Calculated properties

With rVV10, we obtain for SnTe3 in Cmcm, #63 (remark: doubtful: it relaxed to a cell whose proportions differ from the given one's by over 8%) a volume of 33.4 Å^3/atom.
With HSE03, we obtain for La3ScPt4 in P4/mmm (on the lattice of Ca3ScPt4) (remark: doubtful) a DOS near EF (about ±0.2 eV) of 0.614 states/eV per atom.
Calculations on CsLiZrF6 in P312, #149 with HSE06 yield a volume of 19.0 Å^3/atom.
With r²SCAN, we obtain for Nb3MoAl4 in P-1, #2 a DOS near EF (about ±0.4 eV) of 0.662 states/eV per atom.
Calculations on GeP in R-3m, #166 (constrained to the SiP lattice) with r2SCAN+D3(BJ) yield a calculated energy band gap of 0.00 eV. Experimentally, unstrained GeP (C2/m) has a band gap of 0.9 eV.
With vdW-DF2, we obtain for Nb3Ni2 in P63/mmc, #194 (+3.38% shear deformation between [11-20] and [0001]) a calculated energy band gap of 0.00 eV.
With r²SCAN, we obtain for Ti3Au in Pm-3m, #221 (constrained to the Ti3Cu lattice) a DOS near EF (about ±0.2 eV) of 1.361 states/eV per atom and a mean Fermi velocity ⟨vF⟩ of 2.141 10⁵ m/s.
Calculations on MnSn in C2/m, #12 with r²SCAN yield a volume of 19.9 Å^3/atom.
Calculations on Mg2CoSn in P63/mmc, #194 with PBEsol yield a volume of 17.8 Å^3/atom.
Calculations on KZn4As3 in P4/mmm, #123 with GW (G0W0 from HSE06) yield a calculated Eg^dir of 1.025 eV.
With PBEsol, we obtain for La3V2N6 in I4/mmm, #139 a volume of 13.5 Å^3/atom. As measured, it has a volume of 14.01 Å³/atom (diffraction).
With PBEsol, we obtain for Pt2Ni2GeSi in P4mm a DOS near EF (about ±0.2 eV) of 0.130 states/eV per atom, a polycrystalline shear modulus in the Voigt-Reuss-Hill approximation of 61.22 GPa, a modulus of elasticity (Hill average) of 168.1 GPa, an elastic constant C11 of 278.7 GPa, an elastic constant C12 of 192.4 GPa and an elastic constant C13 of 171.1 GPa.
With r²SCAN, we obtain for Co2NiIrAl4 in Pmm2 (remark: doubtful) a polycrystalline shear modulus in the Voigt-Reuss-Hill approximation of 116.2 GPa, a modulus of elasticity (Hill average) of 289.7 GPa, a Poisson's ratio from the Hill-averaged bulk and shear moduli of 0.247, an aggregate compressional wave velocity VP of 6.513 km/s, a polycrystalline transverse sound velocity of 3.775 km/s and a Debye temperature ΘD from the average sound velocity of 542.7 K.
With PET-OMat-S (machine-learned potential), we obtain for Cd5SSeTe3 in Cm a bulk modulus B of 39 GPa.
With SevenNet-l3i5 (machine-learned potential), we obtain for MgSc3S in Cmcm, #63 a formation energy from the elements of -0.74 eV per atom.
Calculations on ZrCoSi in Pnma, #62 ((010) plane strained biaxially by +2.4%, remaining dimensions unchanged) with optPBE-vdW yield a DOS near EF (about ±0.4 eV) of 0.774 states/eV per atom, a strain energy Es of 18.84 meV atom⁻¹ and a mean in-plane stress σ∥ (positive = tensile) of 8.007 GPa.
Calculations on KMn2F7 in Cmmm, #65 with PET-OMat-S (machine-learned potential) yield a softest optical mode frequency at q = 0 (negative if unstable) of -106.3 cm⁻¹.
With HSE06, we obtain for Mg2CdY3Cu3 in Amm2, #38 (under biaxial strain of -1.5% in the (001) plane) a volume of 21.2 Å^3/atom.
With MS0, we obtain for Nb5Mo in P-3m1, #164 a DOS near EF (about ±0.2 eV) of 1.249 states/eV per atom.
Calculations on Nb3CrAl2B2 in P3m1 with PET-OMat-S (machine-learned potential) yield a bulk modulus B of 146 GPa.
With HSE06+D3(BJ), we obtain for SeO3 in P-421c, #114 (at a pressure of 4 GPa) a calculated energy band gap of 4.25 eV.
Calculations on C22H12Se4 in P-1, #2 with HSE06+D3(BJ) yield an electron band mass of 1.94 m₀.
Calculations on Sr2MnWO6 in P21/c, #14 with PBEsol (remark: not the ground state) yield a magnetic moment per atom of 0.50 Bohr magnetons per atom.
With EAM (force field), we obtain for Ni2AgCu3Al2 in R3m, #160 a softest optical mode frequency at q = 0 (negative if unstable) of 70.14 cm⁻¹.
With LDA, we obtain for Sb4Te3 in R-3m, #166 (+5.4% shear deformation between [11-20] and [0001]) a strain energy Es of 12.83 meV atom⁻¹ and a shear stress of 2.465 GPa.
Calculations on SrAuAl in Pnma, #62 with MACE-MPA-0 (machine-learned potential) yield a bulk modulus B of 47 GPa.
Calculations on FePd2Zn in I4/mmm, #139 (↑↑ spin arrangement) with rVV10 yield a DOS near EF (about ±0.4 eV) of 0.783 states/eV per atom, a spin polarization around the Fermi energy of -70.73 % and a largest local magnetic moment (spin contribution) of 3.100 Bohr magnetons.
Calculations on TaCo2Al5 in I4/mmm, #139 with PBEsol yield a volume of 13.5 Å^3/atom.
Calculations on Mn2Fe5Ni3 in P2/m, #10 with MACE-MPA-0 (machine-learned potential) yield a bulk modulus B of 157 GPa.
With PBEsol, we obtain for ordered NbW0.25Mo0.75 in I4/mmm, #139 (I4/mmm configuration, 42% heteroatomic pairs) a formation energy from the elements of -0.11 eV per atom.
Calculations on Cd2TeSO8 in P-4m2, #115 (constrained to the Mg2TeSO8 lattice) with r²SCAN yield an electron band mass of 0.56 m₀.
Calculations on Hf4CoGa in P4/mcc, #124 with SevenNet-0 (machine-learned potential) yield a softest optical mode frequency at q = 0 (negative if unstable) of 61.03 cm⁻¹.